Calculated properties

We ran PBEsol on Cr3 Mo3 Si2 (R32) and found that its density of states N(E) averaged over approximately EF ± 0.2 eV is 0.643 states/eV per atom. We ran PBE on CdZn3 (Pmm2) (+1.6% uniaxial strain along [010], other dimensions held) and found that its mean NN distance is 2.782 Å, its shortest Zn nearest-neighbour distance is 2.748 Å and its longest Zn–neighbour distance in the first coordination sphere is 3.339 Å. We ran GLLB-SC on α-GeSe (Pnma) and found that its computed minimum vertical band gap is 1.705 eV. When it is measured, the smallest direct gap is 1.21 eV (orthorhombic layered, 300 K, photoreflectance). When Hf1 Nb1 O8 Ta2 (Imm2) (uniaxial strain ∥ [010]: -3%) is calculated with PBEsol, the volume per atom is 11.7 Å^3/atom. When Cd1 Ge2 O7 Sn1 (C2) (uniaxial strain ∥ [100]: -2%) is calculated with r2SCAN, the hole conductivity effective mass (directional harmonic mean) is 2.259 m0, the E_strained − E_unstrained is 2.426 meV atom⁻¹ and the σ (uniaxial, tension positive) is -2.878 GPa. We ran PBEsol on Fe1 Pd1 (P4/mmm) (lattice parameters set to NiFe values) and found that its density of states N(E) averaged over approximately EF ± 0.2 eV is 0.645 states/eV per atom, its ⟨vF⟩ is 4.596 10⁵ m/s, its spin polarisation of the electronic states near the Fermi level is -8.76 %, its G_Hill is 176.8 GPa, its Hill-averaged Young's modulus is 472.0 GPa and its elastic tensor component C11 is 849.0 GPa. We ran PBEsol on Al1 Co1 Nb1 Ni1 (Pmmm) and found that its volume per atom is 12.8 Å^3/atom. When Al3 Ga1 In1 P5 (Imm2) is calculated with revPBE+D3(BJ), the conduction-band effective mass is 0.38 m0. We ran PBE0@PBE on Ag1 Cs2 F6 Y1 (Fm-3m) and found that its computed VBM–CBM gap is 6.15 eV. When Br10 Cl1 I1 Rb12 (C2/m) (under an applied pressure of 1.5 GPa) is calculated with HSE06@PBE, the computed minimum vertical band gap is 5.038 eV. When Al6 Co2 Cu1 Ni3 (Cm) (uniaxial strain ∥ [001]: -1.5%) is calculated with PBE, the density of states N(E) averaged over approximately EF ± 0.4 eV is 0.506 states/eV per atom, the E_strained − E_unstrained is 1.837 meV atom⁻¹ and the σ (uniaxial, tension positive) is -3.299 GPa. When Mo1 Nb1 Ru2 (P4/mmm) ((100) biaxial strain, ε = +1.5%) is calculated with PBEsol, the density of states N(E) averaged over approximately EF ± 0.2 eV is 1.130 states/eV per atom and the mean in-plane normal stress in the tension-positive convention is 6.388 GPa.